First-principles data

Crystal	Symmetry	System	measured	Functional	V/N [Å³/atom]
Ge3Si	P3m1	+0.75% biaxial strain in the (0001) plane	-	DFT-r2SCAN	22.3
Rh3Si2	P-3m1	+1% biaxial strain in the (0001) plane	-	DFT-r2SCAN	13.9
rhombohedral ordered In0.5Al0.5Bi	#160	-0.8% (0001) biaxial strain	-	DFT-PBEsol	34.4
trigonal Mg2Cd4S3Te3	#156	-	-	PET-OMat-S (machine-learned potential)	30.0
orthorhombic Na3HfF8	#63	-	-	DFT-PBE	16.1
rhombohedral RbCd4As3	#166	-	volume 26.70 Å³/atom (200 K, diffraction)	PET-OMat-S (machine-learned potential)	28.5
Ag2CuSn	Pm	-	-	SevenNet-0 (machine-learned potential)	17.8
hexagonal GdCrGe3	#194	-	-	PET-OMat-S (machine-learned potential)	18.5
orthorhombic ordered Zr0.25Ti0.75Si	#47	-	-	PET-OMAD-S (machine-learned potential)	15.0
monoclinic PtRuGeSi	#6	-	-	SevenNet-l3i5 (machine-learned potential)	15.2
Hf3ZrO8	P-4m2	+0.8% biaxial strain in the (110) plane	-	DFT (LDA)	10.7
cubic Mg2LiGe	#216	-	-	DFT-r2SCAN	18.5